| formula | space group | case | lab value | theory | atomic volume [Å3/atom] |
|---|---|---|---|---|---|
| tetragonal MnFeAs | - | - | volume = 14.00 Å³/atom (diffraction) | DFT (r2SCAN) | 15 |
| Cu2VO3 | No. 38 | - | - | r²SCAN+U | 11 |
| Ba2In2O5 | No. 97 | - | Ba2In2O5 (Ima2): volume = 16.97 Å³/atom (diffraction) | r²SCANh | 17 |
| BaZrNbSe5 | P1 | - | - | DFT (r2SCAN) | 28 |
| VCu | No. 11 | - | - | DFT (r2SCAN) | 13 |
| Ge2SiP4 | No. 62 | - | - | r²SCAN+rVV10 | 23 |
| CaYMgNbO6 | No. 4 | - | - | DFT (r2SCAN) | 12 |
| Sr2AgF7 | No. 15 | - | - | DFT (r2SCAN) | 14 |
| YRhWO6 | No. 163 | - | - | DFT (r2SCAN) | 12 |
| FrRb2As | No. 225 | - | - | DFT (r2SCAN) | 41 |
| Fe3GaRh2O9 | No. 167 | - | - | r²SCAN+U | 11 |
| RuPoBr6 | P-1 | - | - | r²SCAN+rVV10 | 31 |
| Ca4AuSb3 | No. 12 | - | - | DFT (r2SCAN) | 32 |
| RhSiSe3Cl | No. 36 | - | - | r²SCAN+rVV10 | 24 |
| VSb2Se7 | P-1 | - | - | r²SCAN+rVV10 | 28 |
| NbWO4 | No. 109 | - | - | r²SCAN+U | 12 |
| ScMo2N3 | No. 12 | - | - | DFT (r2SCAN) | 11 |
| LiBe4BN4 | R-3m | - | - | DFT (r2SCAN) | 8 |
| Zn2OTe | No. 115 | - | - | r²SCAN+rVV10 | 18 |
| GaTiN2 | No. 38 | no spin | - | DFT (r2SCAN) | 11 |
| NaScGeS4 | No. 62 | - | - | r²SCAN+rVV10 | 22 |
| Cu5FeSc5CrO13 | No. 156 | - | - | r²SCAN+U | 12 |
| ScCr2Co | No. 99 | - | - | DFT (r2SCAN) | 14 |
| Mg3GaN3 | No. 12 | - | - | DFT (r2SCAN) | 12 |